Computed values

compound	symmetry	case	method	result	expt.
hexagonal ZrN (zirconium nitride)	#194	(10-10) surface plane, slab thickness = 11.0 Å	WC	average DOS within approximately ±0.2 eV of the Fermi level 0.373 states/eV per atom	-
(001) Pt2Mo-type MoNi₂ surface	-	slab thickness = 11.4 Å	DFT (PBEsol)	electron work function 5.23 eV	-
(100) orthorhombic ordered AlSe₀.₅S₀.₅ surface	#31	slab thickness = 9.4 Å	HSE06@PBE	theoretical energy gap 1.73 eV	-
orthorhombic TaNbO₅	#26	-	HSEsol	theoretical largest energy gap near the Fermi level 4.030 eV; theoretical E_gap (HOMO-LUMO) 4.030 eV	-
rhombohedral ordered Ga₀.₅Al₁.₅O₃	#146	neutral vacant Ga site, cell size N_atoms = 40	revTPSS	theoretical largest energy gap near the Fermi level 4.527 eV; theoretical E_gap (HOMO-LUMO) 0.000 eV	Ga0.5Al1.5O3 (alloy, R-3c): band gap = 7.88 eV (film, XPS energy-loss onset)
Y2CH2	P-3m1	(11-20) surface, 5.4 Å film	revPBE	average DOS within approximately ±0.2 eV of the Fermi level 0.246 states/eV per atom	-
tetragonal LaNiSi	#109	Zn dopant on a Ni site, biaxially strained by -1.5% in the ordered crystal's own (001) plane, 1 out of 10	r2SCAN+rVV10	average DOS within approximately ±0.4 eV of the Fermi level 0.703 states/eV per atom	-
(11-20) trigonal In₂AlSb₂As surface	#156	slab thickness = 6.6 Å	HSE03	ionization potential 5.13 eV	-
(110) orthorhombic W₂CoNi surface	#47	slab thickness = 4.3 Å	DFT (PBEsol)	theoretical energy gap 0.00 eV	-
rhombohedral IrPt	#166	Au dopant on a Pt site, sublattice concentration 1/16	DFT (PBEsol)	average DOS within approximately ±0.4 eV of the Fermi level 1.279 states/eV per atom	-
Ni3N	P6322	neutral N interstitial, 24-atom cell	DFT-LDA	average DOS within approximately ±0.4 eV of the Fermi level 0.611 states/eV per atom	-
hexagonal MnSb (manganese antimonide)	#194	(11-20) surface plane, slab thickness = 6.0 Å	r2SCAN meta-GGA	average DOS within approximately ±0.2 eV of the Fermi level 0.414 states/eV per atom; near-EF spin polarization 12.15 %; largest local spin magnetic moment μ_spin 3.826 Bohr magnetons	-